* Ni9Zn2Sb (P4/mmm), As substituting for Sb, 1 in 4: MACE-MPA-0 (machine-learned potential) substitution energy -0.10 eV
* thortveitite-type Sc2Si2O7, Cu dopant on a Si site, dopant: Cu, 16.7%: PBEsol+DMFT largest lasting moment of a d shell in the paramagnet 0.499 μB, largest instantaneous moment of a d shell 1.011 μB
* In1 Mg7 (No. 12): r2SCAN density of states within about 0.4 eV of the Fermi level 0.384 states/eV per atom
* Al2 Nb1 Ti1 (No. 119), Sn dopant on an Al site (site 1 of 2), 1 of 18 replaced: LDA (remark: doubtful: it includes the strain energy of another functional's geometry) substitution energy 0.26 eV
* La4InCl5 (P-1): PBEsol density of states within about 0.4 eV of the Fermi level 0.537 states/eV per atom
* Te4 Ti3 (No. 12), (110) surface, thickness t = 7.1 Å: PBEsol density of states within about 0.2 eV of the Fermi level 0.960 states/eV per atom
* Ge11 Si1 (No. 146), neutral Si monovacancy, supercell size: 48 atoms, chemical potential limit: Si-rich: r²SCAN+SOC (remark: doubtful: it includes the strain energy of another functional's geometry) defect formation energy 2.63 eV
* As1 B5 Cu10 In5 S19 (No. 1): r2SCAN lattice constant a 9.719 Å, lattice constant b 9.736 Å, lattice constant c 9.759 Å
* C1 Hf2 Si1 (No. 194): OFR2 (remark: doubtful: it includes the strain energy of another functional's geometry) energy of formation -0.88 eV per atom
* Cl2 Cs1 F1 Hg1 (No. 11): r2SCAN lattice constant a 7.558 Å, lattice constant b 4.619 Å, lattice constant c 8.457 Å
* Zr5S2Se8 (C2/m): HSE06+D3(BJ) computed widest gap near the Fermi level 1.044 eV, computed gap between filled and empty levels 1.044 eV
* PbCd3Se2Te2 (Cm), Bi substituting for Te (next to 4 Cd), 1 in 8: r2SCAN substitution energy 1.85 eV
* Mn1 S1 (No. 36): DD-r²SCANH computed widest gap near the Fermi level 3.093 eV, computed gap between filled and empty levels 3.093 eV, largest spin moment on one atom 4.206 μB [experiment: Mn1 S1 (α, Fm-3m): ordered moment = 5 μB (for Mn, low temperature, neutron diffraction)]
* CuAu-type CuInS2, W dopant on an In site, 1 of 8 replaced: HSE06 (remark: doubtful: it includes the strain energy of another functional's geometry) substitution energy 2.81 eV
* B1 GaN, Mo dopant on a Ga site, 1 of 27 replaced: r2SCAN lattice constant a 4.230 Å, mean distance from the doped site to its 6 nearest neighbours 2.179 Å, change in volume per atom 0.949 %
* Ag10 La1 Sr1 (No. 47), Au dopant on an Ag site (site 2 of 5), 1 of 20 replaced: PBEsol substitution energy -0.42 eV
* Ag1 In1 Ti1 (No. 194), (11-20) surface, thickness t = 9.3 Å: LDA (remark: doubtful: it includes the strain energy of another functional's geometry) surface energy 1.47 J/m²
* BaY2NiO5 (Immm), (100) surface, 7.5 Å film: r²SCAN+rVV10 (remark: not the ground state) electron affinity 1.98 eV
* Ag1 Mn1 O4 (No. 14): HSE06 volume 15.1 Å³ per atom [experiment: volume = 13.93 Å³/atom (diffraction)]
* Ag1 Al3 Ni2 (No. 123): rev-vdW-DF2 density of states within about 0.2 eV of the Fermi level 0.311 states/eV per atom
* Cu3 Ga9 In2 La6 Zn10 (No. 1), intermediate pair: HSE06 (remark: doubtful: the average over energy may be far from the value at the Fermi level itself, and can even change the other way) density of states within about 0.4 eV of the Fermi level 0.305 states/eV per atom
* Cu6 S8 Se4 Sn3 Zn3 (No. 8): r2SCAN lattice constant a 7.804 Å, lattice constant b 7.748 Å, lattice constant c 17.01 Å
* Au3 Pd1 Sn6 (No. 156), (11-20) surface, thickness t = 9.0 Å: PBEsol surface energy 0.66 J/m²
* Sc5Si2Te2 (Cmce), (110) surface, 12.9 Å film: HSE06 computed band gap 0.00 eV